{"formula": "BaAl4Se7", "sg": "Pc", "xc": "HSE", "calculated min. direct gap [eV]": 3.34}
{"formula": "Sr3Zr2O7", "sg": "I4/mmm, tetragonal", "xc": "HSE", "calculated min. direct gap [eV]": 5.06, "density ρ [g cm⁻³]": 5.19, "energy relative to the most stable decomposition products [meV/atom]": 33}
{"formula": "Lu4Hf3O12", "sg": "P-1, triclinic", "xc": "HSE", "calculated min. direct gap [eV]": 6.17}
{"formula": "InTaO4", "sg": "C2/c, monoclinic", "xc": "HSE", "calculated min. direct gap [eV]": 4.66}
{"formula": "CaSnO3", "sg": "C2/m", "xc": "HSE", "calculated min. direct gap [eV]": 4.53}
{"formula": "Sr3AlSb3", "sg": "Cmce, orthorhombic", "xc": "HSE", "calculated min. direct gap [eV]": 1.03, "measured": "band gap 0.7 eV"}
{"formula": "CsTe2O6", "sg": "R-3m, rhombohedral", "xc": "HSE", "calculated min. direct gap [eV]": 1.79, "calculated band gap including spin-orbit coupling [eV]": 1.76, "density ρ [g cm⁻³]": 5.69, "energy relative to the most stable decomposition products [meV/atom]": -83, "measured": "band gap 1.36 eV (powder, diffuse reflectance)"}
{"formula": "chalcopyrite ZnGeAs2", "xc": "HSE", "calculated min. direct gap [eV]": 0.98, "calculated band gap including spin-orbit coupling [eV]": 0.90, "density ρ [g cm⁻³]": 5.25, "energy relative to the most stable decomposition products [meV/atom]": -55, "measured": "band gap 1.15 eV, band gap 1.15 eV (chalcopyrite, 300 K), density 5.325 g/cm³ (chalcopyrite, 298 K, X-ray)"}
{"formula": "K2CuSb", "sg": "Cmcm, orthorhombic", "xc": "r²SCANh", "calculated min. direct gap [eV]": 2.01, "calculated band gap including spin-orbit coupling [eV]": 1.82, "density ρ [g cm⁻³]": 3.36, "energy relative to the most stable decomposition products [meV/atom]": -6}
{"formula": "ZrNbN3", "sg": "Pnma, orthorhombic", "xc": "HSE", "calculated min. direct gap [eV]": 0.48, "calculated band gap including spin-orbit coupling [eV]": 0.49, "density ρ [g cm⁻³]": 7.08, "energy relative to the most stable decomposition products [meV/atom]": 68}
{"formula": "BaSn2O5", "sg": "Pnma, orthorhombic", "xc": "HSE", "calculated min. direct gap [eV]": 3.53, "calculated band gap including spin-orbit coupling [eV]": 3.44, "density ρ [g cm⁻³]": 6.32, "energy relative to the most stable decomposition products [meV/atom]": 63}
{"formula": "Tl2SnAs2Se6", "sg": "P-3, trigonal", "xc": "HSE", "calculated min. direct gap [eV]": 1.35, "calculated band gap including spin-orbit coupling [eV]": 1.03, "measured": "band gap 1.08 eV (powder, diffuse reflectance)"}
{"formula": "half-Heusler LiZnSb", "xc": "HSE", "calculated min. direct gap [eV]": 1.57, "calculated band gap including spin-orbit coupling [eV]": 1.16}
{"formula": "orthorhombic BiSbSe3", "xc": "HSE", "calculated min. direct gap [eV]": 1.33}
{"formula": "SiSe2", "sg": "I-42d, tetragonal", "xc": "HSE", "calculated min. direct gap [eV]": 3.33, "calculated band gap including spin-orbit coupling [eV]": 3.21, "measured": "SiSe2 (phase not stated): band gap 2.4 eV"}
{"formula": "Rb3KO2", "sg": "C2/m, monoclinic", "xc": "HSE", "calculated min. direct gap [eV]": 2.91, "calculated band gap including spin-orbit coupling [eV]": 2.76}